Computed values

formula	symmetry	system	functional	result	experimental value
Ge19S22	Amm2	-	HSE06	computed smallest direct gap 1.52 eV; computed Eg^SOC 1.41 eV	-
TaTcSi	P-62m, No. 189	-	r2SCAN	formation energy per atom -0.7 eV per atom	-
ZnSiAsP	I212121	-	AMSET without the carriers' screening of phonons (r²SCAN's bands fitted to HSE06's, with spin-orbit coupling)	fraction of electron scattering due to polar phonons in the pure crystal at 900 K 92 %; ratio of the maximum n-type power factor along the best axis to the worst-axis power factor at the same carrier concentration (AMSET, 900 K) 1.5; n-type PF_max at 900 K (AMSET, best axis) 52.2 μW/(cm K²); electrical conductivity σ calculated with AMSET for 10¹⁹ cm⁻³ electron doping at 900 K 101 S/cm; electron drift mobility μ computed using AMSET at a carrier density of 10¹⁹ cm⁻³ and 900 K 63 cm²/Vs	-
Tb12P3Se10	P-1, No. 2	-	r2SCAN	formation energy per atom -2.1 eV per atom	-
Sc2Ga5O10	R-3m, No. 166	-	PBEsol	bulk modulus K 94 GPa	-
MnFe2Co	F-43m	(331) surface	r2SCAN	E_surf 2.3 J/m2	-
MgAlSiP3	C2221, No. 20	-	r2SCAN	bulk modulus K 83 GPa	-
LaBiSb	I4/mmm, No. 139	-	r²SCAN+rVV10	net magnetization 0.0 Bohr magnetons per atom	-
PbGeS2	P21/c	-	HSE06	computed smallest direct gap 1.99 eV	-
CoAl5Te3O18(130) slab	Cmm2, No. 35	spin polarization neglected	r2SCAN	E_surf 1.7 J/m2	-
NaAgCu2O4	P-1, No. 2	-	r²SCAN+U	phonon mean free path at 50% cumulative lattice thermal conductivity at room temperature (BTE, r2SCAN+U) 25.4 nm; four-phonon contribution to the total scattering rate of heat-carrying phonons at room temperature (BTE, r2SCAN+U) 7.5 %	-
Co2AlGe2	P3m1, No. 156	-	r²SCAN+rVV10	G 93 GPa; Young's modulus 238 GPa	-
Ca2Ga2O5	Pnma, No. 62	wavelength: 248, thickness: 2000, diameter: 80, bias: 5, gap: HSE06, bands: semilocal	HSE06, with r²SCAN's spin-orbit correction	computed bandgap of the photodiode absorber 4.05 eV	-
Ba2PbBiO6(011) slab	C2/m, No. 12	-	r2SCAN	work function 3.9 eV	-
Bi4As3Se	Pm	-	the Boltzmann equation for a metal (r²SCAN, scaled by Ziman's formula, with PBEsol's spin-orbit correction)	phonon-limited electrical resistivity at 77 K from the Ziman formula 26.60 μΩ-cm	-
Ca3PbS4	I4/mmm, No. 139	-	r²SCAN+rVV10	electron band mass 0.38 m₀	-
Mo4Al3Ge5	P3212, No. 153	-	r2SCAN	formation energy per atom -0.2 eV per atom	-
MnRuSn	F-43m, No. 216	-	r2SCAN	formation energy per atom 0.0 eV per atom	-
rutile (TiO2)	-	-	HSE06	atomic volume 10 Å^3/atom	volume 10.41 Å³/atom (diffraction)
B20 RuSi	-	-	r2SCAN	calculated density 8.24 g/cc; energy relative to competing phases -77 meV atom⁻¹; cohesive energy per atom 6.14 eV per atom	density 8.3 g/cm³ (cubic, T^4)
Pd2InSb	P4/mmm, No. 123	-	PBEsol	calculated density 10.32 g/cc; energy relative to competing phases 121 meV atom⁻¹; density of states at the Fermi level 0.36 per eV per atom	-
Sn3As3P	I213, No. 199	temperature: 900, bands: hse06, carriers: holes, doping: 19	r²SCAN's bands fitted to HSE06's (with spin-orbit coupling)	HSE06 band gap of the underlying bands, including spin–orbit coupling 1.16 eV	-
LiSr3CeMgCd4As7	R3m, No. 160	-	PBEsol	calculated density 5.56 g/cc; energy relative to competing phases 23 meV atom⁻¹	-
MgHf3B8	P6/mmm, No. 191	spin-orbit: if heavy	the bands' velocities (r²SCAN, with PBEsol's spin-orbit correction)	Drude plasma frequency from r2SCAN, SOC-corrected where applicable 4.01 eV	-
FePd3	P63/mmc, No. 194	-	r2SCAN	bulk modulus K 187 GPa	FePd3 (atomically ordered cubic (Cu3Au type), Pm-3m): bulk modulus 183 GPa (high-pressure powder neutron diffraction)
AgInTeSe	I212121, No. 24	-	r²SCAN+D4	net magnetization 0.0 Bohr magnetons per atom	-
CsRbCd2Br6	R32, No. 155	temperature: 600, bands: hse06, doping: 21	Boltzmann transport at a constant relaxation time (r²SCAN's bands fitted to HSE06's, with spin-orbit coupling)	p-type power factor maximised over carrier concentration at 600 K for a 10 fs scattering time 36.2 μW/(cm K²); maximum p-type power factor along the best axis at 600 K (τ = 10 fs) 49.7 μW/(cm K²); p-type power factor anisotropy at 600 K (best-axis peak over worst-axis value at the same doping) 1.7	-
BaSr3Hf4Ge4O20	P2, No. 3	-	HSE06	computed Eg^SOC 5.43 eV	-
OsSb3	Im-3, No. 204	-	r2SCAN	formation energy per atom 0.0 eV per atom	-
LiMgGa2	P42/mnm, No. 136	-	r²SCAN, for the best-conducting or the mean polarisation	ħω_p of the lowest plasmon (most conductive polarisation or polarisation average) 12.83 eV	-
ScAlO3	Pbca, No. 61	-	r2SCAN	calculated density 3.43 g/cc; energy relative to competing phases 35 meV atom⁻¹; cohesive energy per atom 6.78 eV per atom	ScAlO3 (perovskite, Pnma): density 4.28 g/cm³
Ag3SbSe2S2	Pmn21, No. 31	-	r²SCAN+rVV10	formation energy per atom -0.1 eV per atom	-